First-principles data

antifluorite CoLi6O4; HSE06; net moment 0.27 μB/atom
CoFeNi [No. 156]; r2SCAN; net moment 1.79 μB/atom; vs experimental value: Fe0.3333Co0.3333Ni0.3333 (alloy, Fm-3m): saturation moment per atom = 1.7 μB (5 K, SQUID magnetometry)
Cd4CoO5 [C2/m]; PBE+U; net moment 0.00 μB/atom
Al2CoPt [No. 123]; PBEsol; net moment 0.18 μB/atom
HfV [No. 187], at 5 GPa; LDA (VWN); net moment 0.46 μB/atom
iron(II) telluride, freestanding sheet, in the unit cell of FeSe; HSE06; net moment 1.48 μB/atom
perovskite lanthanum vanadite [No. 62], ferromagnetically ordered; PBE; net moment 0.40 μB/atom
CsCuN2V [No. 115], in the unit cell of RbCuVN2; LDA; net moment 0.05 μB/atom
CoFe3Ni2 [No. 123], (001) in-plane biaxial strain of +2%; r2SCAN; net moment 1.95 μB/atom
Fe6O7Rb2 [No. 58]; r2SCAN; net moment 0.00 μB/atom
Sr2TiMnO6 [P4/mmm], at 12 GPa; PBE (remark: not the ground state); net moment 0.30 μB/atom
Mn3IrGe [P212121]; PBE; net moment 0.00 μB/atom
BaFe2P2O8 [P-1], +2.4% uniaxial strain along [010], other dimensions held; PBE; net moment 0.62 μB/atom
Fe2CoPd [Cmmm], -1% biaxial strain in the (010) plane; PBEsol; net moment 1.84 μB/atom
Mn3Rh2Al3 [P-6m2]; PBEsol; net moment 1.29 μB/atom
L12-ordered NiPt3; PBEsol; net moment 0.26 μB/atom
Cu3F12LiNi2 [No. 65]; PBE+U; net moment 0.07 μB/atom
Co7Mn [No. 35], +2% [100] uniaxial strain; PBE; net moment 1.71 μB/atom
CuMnSb [No. 119]; rSCAN; net moment 0.00 μB/atom
perovskite rubidium manganese fluoride [No. 221]; r2SCAN (remark: not the ground state); net moment 1.00 μB/atom
CoNiCu [P3m1]; PBE; net moment 0.73 μB/atom
Co2Ga6Sr3 [No. 71]; PBE; net moment 0.00 μB/atom
Fe2O5Sr2 [No. 9]; PBE+U; net moment 0.00 μB/atom
HfCoNiSi2 [I-4m2]; PBEsol; net moment 0.08 μB/atom
Ta3Co8Al [R3m], at 5 GPa; PW91 (remark: doubtful: the result may have an error that comes from the set-up or the analysis); net moment 0.09 μB/atom
B6Ba2CoO12 [No. 148]; rev-vdW-DF2; net moment 0.14 μB/atom
Bi2FeO6Ru [No. 146], +1.5% [0001] uniaxial strain; PBE; net moment 0.40 μB/atom
iron [No. 139], (001) plane strained biaxially by +2%, remaining dimensions unchanged; PBE; net moment 0.00 μB/atom; vs experimental value: Fe (bct, I4/mmm): saturation moment per atom = 2.2 μB (40 K, 0.8 nm film on MgO(001), Au capped, polarised neutron reflection)
manganese disulfide [No. 205]; PBE; net moment 0.34 μB/atom
Fe3Co3Si2 [R3m]; LDA; net moment 1.21 μB/atom; vs experimental value: Fe1.5Co1.5Si (alloy, Fm-3m): saturation moment per atom = 1.405 μB (1.8 K, SQUID magnetometry)
CoFeNi2 [No. 51]; PBE; net moment 1.36 μB/atom
AgAlC2Mn6 [No. 123]; PBE; net moment 1.09 μB/atom